First-principles data

With r2SCAN+D3(BJ), we obtain for ReWMo2Se8 (Imm2) an average DOS within approximately ±0.4 eV of the Fermi level of 0.223 states/eV per atom.
Calculations on intermetallic HfZr6In (Amm2) (+1.6% uniaxial strain parallel to [001]) with DFT (PBEsol) yield an average DOS within approximately ±0.4 eV of the Fermi level of 1.233 states/eV per atom, a total energy per atom referenced to zero strain of 1.766 meV atom⁻¹ and a uniaxial stress σ (positive in tension) of 1.459 GPa.
Calculations on intermetallic Ta4CrFe3 (I4/mmm) (I4/mmm chemical order, 50% hetero-pairs) with MS1 yield an average DOS within approximately ±0.4 eV of the Fermi level of 0.558 states/eV per atom, a spin polarization near EF of 45.23 % and a maximum local spin moment of 1.388 Bohr magnetons.
Calculations on uranium antimonide (USb2) (P4/nmm) with PBEsol+SOC yield an average DOS within approximately ±0.4 eV of the Fermi level of 1.638 states/eV per atom, a maximum local spin moment of 1.406 Bohr magnetons and a maximum absolute site-resolved orbital moment m_orb of 2.444 Bohr magnetons. Experimentally, it has an ordered moment of 1.9 μB (for U, at a low temperature, by neutron diffraction, on a single crystal).
Calculations on Ti8Co7Ir (I4/mmm) (at 4 GPa) with DFT (PBEsol) yield an average DOS within approximately ±0.4 eV of the Fermi level of 1.100 states/eV per atom, a spin polarization near EF of 11.68 % and a maximum local spin moment of 0.999 Bohr magnetons.
Calculations on niobium vanadium fluoride (NbVF6) (I4/mmm) with DFT (PBEsol) yield an average DOS within approximately ±0.4 eV of the Fermi level of 0.514 states/eV per atom and a maximum local spin moment of 2.236 Bohr magnetons.
With DFT (r2SCAN), we obtain for BaSb4O6 (P4/mmm) an average DOS within approximately ±0.4 eV of the Fermi level of 0.125 states/eV per atom.
Calculations on gold indium antimonide (Au3InSb2) (Cmcm) with MS-B86bl yield an average DOS within approximately ±0.4 eV of the Fermi level of 0.368 states/eV per atom.
Calculations on NbCo (Pnma) with HISS yield an average DOS within approximately ±0.4 eV of the Fermi level of 0.616 states/eV per atom.
Calculations on TiSn3TeS7 (Pm) with r2SCAN+D3(BJ) yield an average DOS within approximately ±0.4 eV of the Fermi level of 0.147 states/eV per atom.
With optB88-vdW, we obtain for tungsten tantalum telluride (WTa3Te8) (P-6m2) (under 8 GPa pressure) an average DOS within approximately ±0.4 eV of the Fermi level of 0.587 states/eV per atom.
Calculations on intermetallic Mn3Pb (P4mm) with rSCAN yield an average DOS within approximately ±0.4 eV of the Fermi level of 0.732 states/eV per atom and a maximum local spin moment of 3.929 Bohr magnetons.
Calculations on tungsten chromium platinum carbide (WCr2PtC) (P4/mmm) ((001) in-plane biaxial strain of -0.5%) with AM05 yield an average DOS within approximately ±0.4 eV of the Fermi level of 0.966 states/eV per atom and a maximum local spin moment of 0.991 Bohr magnetons.
Calculations on manganese cobalt phosphide (MnCoP2) (P4/mmm) (under 6 GPa pressure) with DFT (PBEsol) yield an average DOS within approximately ±0.4 eV of the Fermi level of 0.821 states/eV per atom, a G_Hill of 102.8 GPa, a Young's modulus (Voigt–Reuss–Hill average) of 272.7 GPa, a Hill-averaged Poisson ratio of 0.327, a longitudinal sound velocity vl (polycrystalline) of 7.484 km s⁻¹ and a speed of sound (shear waves, polycrystal) of 3.796 km s⁻¹.
With optPBE-vdW, we obtain for intermetallic Fe2CoPd9 (P4/mmm) ([001], [100] shear strain component = +6.75%) an average DOS within approximately ±0.4 eV of the Fermi level of 1.129 states/eV per atom, a spin polarization near EF of -52.25 % and a maximum local spin moment of 3.186 Bohr magnetons.
With PBEsol+SOC, we obtain for Fe3Si (Fm-3m) (no spin) an average DOS within approximately ±0.4 eV of the Fermi level of 2.266 states/eV per atom and an E − EFM (reference started ferromagnetic) of 298.6 meV per Fe atom.
Calculations on tantalum niobium tungsten carbide (TaNb6WC4) (P3m1) ((0001) in-plane biaxial strain of -1%) with DFT (r2SCAN) yield an average DOS within approximately ±0.4 eV of the Fermi level of 0.375 states/eV per atom, a total energy per atom referenced to zero strain of 4.617 meV atom⁻¹ and an average in-plane normal stress (+ tensile, − compressive) of -5.479 GPa.
Calculations on intermetallic Au2Cu7Sn3 (P3m1) with DFT-LDA yield an average DOS within approximately ±0.4 eV of the Fermi level of 0.335 states/eV per atom.
Calculations on Sb2As2Te3 (Pm) (at 6 GPa) with DFT-LDA (remark: doubtful) yield an average DOS within approximately ±0.4 eV of the Fermi level of 0.221 states/eV per atom.
With DFT (r2SCAN), we obtain for L12 CrPd3 (Pm-3m) an average DOS within approximately ±0.4 eV of the Fermi level of 1.095 states/eV per atom and a maximum local spin moment of 3.572 Bohr magnetons.
Calculations on CeCuHf2N4 (Cmcm) with DFT (PBEsol) yield an average DOS within approximately ±0.4 eV of the Fermi level of 0.920 states/eV per atom, a spin polarization near EF of 38.08 % and a maximum local spin moment of 0.353 Bohr magnetons.
Calculations on ordered AlTe0.5Se0.5 (Ima2) with DFT (PBEsol) yield an average DOS within approximately ±0.4 eV of the Fermi level of 0.093 states/eV per atom.
With rev-vdW-DF2, we obtain for SnP4S7 (P-3m1) an average DOS within approximately ±0.4 eV of the Fermi level of 0.266 states/eV per atom.
With DFT (r2SCAN), we obtain for copper tin oxide (Cu6SnO8) (Fm-3m) (under 3 GPa pressure) an average DOS within approximately ±0.4 eV of the Fermi level of 0.426 states/eV per atom.